We ran r2SCAN+U+rVV10 on manganese(II) bromide in I-42d and found that its minimum splitting between the top two valence bands near the VBM is 0.00 eV, its smallest principal effective mass of holes is 3.91 m₀, its maximum eigenvalue of the hole effective-mass tensor is 3.98 m₀ and its splitting between the top two valence bands at the VBM is 0.09 eV.
When Cs2CdVBr6 in Fm-3m is calculated with r2SCAN+U+rVV10, the minimum splitting between the top two valence bands near the VBM is 0.03 eV, the smallest principal effective mass of holes is 4.41 m₀, the maximum eigenvalue of the hole effective-mass tensor is 4.41 m₀ and the splitting between the top two valence bands at the VBM is 0.14 eV.
We ran r2SCAN+D4 on GeSbTe3 in R-3 and found that its minimum splitting between the top two valence bands near the VBM is 0.88 eV, its smallest principal effective mass of holes is 0.44 m₀, its maximum eigenvalue of the hole effective-mass tensor is 0.51 m₀, its splitting between the top two valence bands at the VBM is 1.10 eV and its complexity factor N_v*K* for electrons is 1.0.
When 2H-tungsten disulfide in P6_3/mmc is calculated with r2SCAN+D4, the minimum splitting between the top two valence bands near the VBM is 0.62 eV, the smallest principal effective mass of holes is 0.65 m₀, the maximum eigenvalue of the hole effective-mass tensor is 0.75 m₀, the splitting between the top two valence bands at the VBM is 1.12 eV and the average in-plane electron effective mass is 0.59 m₀. Experiment gives WS2 (single layer, P63/mmc) a hole mass of 0.4 m_e (monolayer, film, 110 K, ARPES).